DFT results

DFT (LDA) gives CdI2-type tin diselenide (under uniaxial strain of +2.25% in the [11-20] direction) a mean atomic volume of 24.6 A^3/atom. Experimentally, unstrained SnSe2 (P-3m1) has a volume of 25.74 Å³/atom (diffraction).

PET-MAD-S 1.6 (machine-learned potential) gives trigonal InGa2B3N6 (P3m1) (under 1.5 GPa) a mean atomic volume of 9.2 A^3/atom.

DFT-PBEsol gives tetragonal LaBiAl2O6 (P42/mcm) ((001) biaxial strain, ε = -2%) a mean atomic volume of 10.5 A^3/atom.

DFT-PBE predicts that tetragonal Mo2SiN (P4/mmm) has a mean atomic volume of 13.1 A^3/atom.

PET-OMAD-S (machine-learned potential) predicts that orthorhombic Ta2VSi6 (C222) has a mean atomic volume of 13.8 A^3/atom.

PET-MAD-S 1.6 (machine-learned potential) gives tetragonal Ga3Al2N5 (I-4m2) (under uniaxial strain of -1% in the [100] direction) a mean atomic volume of 10.9 A^3/atom.

DFT (LDA) gives cubic Nb (niobium) (Im-3m) a mean atomic volume of 17.2 A^3/atom. When it is measured, the volume is 18.56 Å³/atom (diffraction).

CHGNet 0.3.0 (machine-learned potential) gives trigonal Nb2C (diniobium carbide) (P-3m1) (under 12 GPa) a mean atomic volume of 13.6 A^3/atom.